Calculated properties

crystal	symmetry	case	lab value	theory	remark	result
Na$_{2}$TiGeO$_{5}$	P4/nmm	-	-	HSE06	-	formation enthalpy -2.3 eV atom⁻¹
Ba$_{4}$GeAs$_{4}$	P$\bar{4}$3n	-	volume = 33.56 Å³/atom (diffraction)	r²SCAN	-	V/N 34 A^3/atom
NiAs-type PtSb	P63/mmc	-	formation enthalpy = -105 kJ/mol (298.15 K, direct synthesis calorimetry)	r²SCAN	-	formation enthalpy -0.4 eV atom⁻¹
TiTa3	Cmmm	-	-	r²SCAN	the magnetic order is undecided	largest atom-resolved magnetic moment 0.67 μB; μ_0M_s 0.00 T; absolute spin polarisation at the Fermi level 0.00 %; E(lowest non-FM order) − E(FM) -1 meV per magnetic atom
Cu$_{2}$CdSiS$_{4}$	Pmn2$_{1}$	-	-	r2SCAN+rVV10	-	lowest energy change on exchanging the positions of two dissimilar atoms 0.43 eV
CsSmCdSe$_{3}$	Cmcm	(011) slab	-	r2SCAN+rVV10	-	surface energy γ 0.5 J/m^2
brownmillerite C2A	-	(011) slab	-	r2SCAN+rVV10	may be polar	surface energy γ 1.9 J/m^2
Ni$_{5}$SiB	P4/nbm	-	-	r²SCAN	-	total magnetic moment per atom 0.0 μB per atom
cobalt phosphoselenide	Pbca	-	-	GGA-PBEsol	-	shear modulus of elasticity 113 GPa; Young's modulus (Y) 273 GPa
cubic Sc₃PbN	Pm-3m, no. 221	-	-	r2SCAN+rVV10	-	formation enthalpy -1.2 eV atom⁻¹
NaCl-type ZrSe	-	ISPIN = 1	-	r²SCAN	-	ρ 6.89 g cm⁻³; cohesive energy of the solid 5.27 eV atom⁻¹; DOS at the Fermi level 0.77 per eV per atom
Na3CuI4	Pmn21	-	-	r²SCAN	-	position of the hole polaron level relative to the valence band edge 0.71 eV; energy gain upon hole self-trapping 0.32 eV
ThSi2-type YSi2	I41/amd	(105) surface	-	RPBE	on (105), O next to Y, H to Si and Y	activation barrier E$_{a}$ for dissociating gaseous H$_{2}$O on the surface, calculated with the RPBE functional 0.11 eV; RPBE activation energy for H$_{2}$O* dissociation 0.67 eV; DFT-RPBE transition state energy for dissociative chemisorption of H$_{2}$O 0.11 eV
Zr$_{3}$P	P4$_{2}$/n	(130) slab	-	r²SCAN	-	surface energy γ 1.9 J/m^2
Sm3Cu2Ga3	Cmcm	-	-	r²SCAN	-	ρ 7.78 g cm⁻³; decomposition energy (negative if stable) 19 meV atom⁻¹; DOS at the Fermi level 0.66 per eV per atom
RbGe$_{3}$As$_{3}$	Pnma	-	-	r2SCAN+rVV10	-	equilibrium crystal shape (ECS) elongation 1.02; particle flatness (Wulff model) 1.68; surface area fraction of the dominant form on the equilibrium crystal shape 29 %; mean surface energy of the equilibrium morphology 0.53 J/m^2; formation energy ΔE$_{f}$ for a 5 nm crystallite -0.141 eV atom⁻¹; ECS sphericity 0.89